Calculated properties

| Compound | Space group | observed | Functional | Result |
|---|---|---|---|---|
| Cr1 O6 Sc3 | R-3, #148 | - | revPBE | calculated minimum direct band gap 2.14 eV |
| AlB2-type zirconium diboride | - | volume 10.18 Å³/atom (diffraction) | RPBE | volume per atom 10.4 Å^3/atom |